Simulation summary

Q: What does DFT-PBEsol give for Ag3Cu3SnGe (space group Pmm2)?
A: The ΔE_f is 0.05 eV per atom.

Task: estimate the DFT (r2SCAN) result for CoNiCu (space group Cm) (-3% uniaxial strain along [010]).
Answer: density of electronic states g(E) within roughly 0.2 eV on either side of the Fermi level 0.861 states/eV per atom, spin polarisation of the electronic states near the Fermi level -67.00 % and maximum local spin moment 2.023 μ_B

Q: What does DFT (LDA) give for Zr3Ta2Nb2N7 (space group R3m) (remark: doubtful: it includes the strain energy of another functional's geometry)?
A: The ΔE_f is -1.95 eV per atom.

Task: estimate the DFT-PBEsol result for GaAlO3 (space group R3).
Answer: ΔE_f -2.48 eV per atom

Task: estimate the r2SCAN+rVV10 result for Nb2O5 (space group Cm).
Answer: electron effective mass 2.76 m0
When Nb2O5 (phase not stated) is measured, the electron mass is 3 m_e (density-of-states).

Q: What does DFT-PBEsol give for NiCuAl2 (space group P4/mmm)?
A: The θ_D from elastic constants is 492.8 K.

Q: What does PET-OMAD-S (machine-learned potential) give for CuAl3 (space group Pm-3m)?
A: The K_0 is 85 GPa.

Q: What does DFT (LDA) give for ordered Ge0.9Si0.1 (space group R3m) (+0.75% shear, axes [1-100] and [0001])?
A: The energy relative to the unstrained structure is 0.172 meV atom⁻¹ and the σ_shear is 0.331 GPa.

Q: What does r2SCAN+rVV10 give for Ca2Zr2Se3Te3 (space group Amm2)?
A: The density of electronic states g(E) within roughly 0.2 eV on either side of the Fermi level is 0.200 states/eV per atom.

Q: What does DFT-PBE give for B2 NiMn (remark: without LO-TO splitting)?
A: The highest Γ-point phonon frequency is 242 cm-1.

Q: What does PET-OMat-S (machine-learned potential) give for In2GaAsSb2 (space group P3m1) (ε_[1-100] = +2%, uniaxial)?
A: The mean atomic volume is 32.4 Å³/atom.

Q: What does PET-MAD-S 1.6 (machine-learned potential) give for In2Ga2Sb3As (space group Pmm2) (remark: without LO-TO splitting)?
A: The highest Γ-point phonon frequency is 221 cm-1.

Task: estimate the DFT-PBE result for CoNi2TiAl4 (space group Pmmm).
Answer: density of electronic states g(E) within roughly 0.2 eV on either side of the Fermi level 0.694 states/eV per atom

Q: What does PET-OMat-S (machine-learned potential) give for ordered Al0.75In0.25N (space group P-43m)?
A: The mean atomic volume is 11.8 Å³/atom.

Task: estimate the PET-OMat-S (machine-learned potential) result for BaAg2Pb (space group R-3m) (ε_[0001] = -2%, uniaxial).
Answer: mean atomic volume 30.4 Å³/atom

Task: estimate the PBEsol+D3 result for InAl2Sb3 (space group P3m1).
Answer: mean atomic volume 30.9 Å³/atom

Task: estimate the DFT-PBEsol result for Mg2Al5 (space group C2/m).
Answer: density of electronic states g(E) within roughly 0.2 eV on either side of the Fermi level 0.430 states/eV per atom

Task: estimate the RPBE result for a free-standing 2D crystal of GeSe (both in-plane lattice constants changed by +3%) (remark: doubtful: it relaxed to a cell whose proportions differ from the given one's by over 8%).
Answer: calculated min. direct gap 1.670 eV

Q: What does PET-OMAD-S (machine-learned potential) give for KAg2BN2 (space group I4/mmm)?
A: The ΔE_f is 0.06 eV per atom.

Q: What does DFT-PBE give for Ba2SnPbO6 (space group P4/mmm) (remark: doubtful)?
A: The density of electronic states g(E) within roughly 0.2 eV on either side of the Fermi level is 0.085 states/eV per atom.

Q: What does PET-MAD-S 1.6 (machine-learned potential) give for 2H-GaP (remark: without LO-TO splitting)?
A: The highest Γ-point phonon frequency is 364 cm-1.
In experiments on GaP (zinc blende, F-43m), the highest zone-centre phonon is 367 cm⁻¹ (Raman spectroscopy).

Task: estimate the DFT-PBEsol result for η-AuSn4 (space group Ccce).
Answer: ΔE_f -0.13 eV per atom
Measurements on AuSn4 (phase not stated) find a formation enthalpy of -9.25 kcal/mol (298.15 K).

Task: estimate the rigid-ion Morse (force field) result for ordered Mg0.5Zn0.5O (space group P-4m2) (+3.6% shear, axes [100] and [001]).
Answer: energy relative to the unstrained structure 3.014 meV atom⁻¹ and σ_shear 2.256 GPa

Task: estimate the rSCAN result for Rb2BiNbO6 (space group Fm-3m).
Answer: ΔE_f -1.92 eV per atom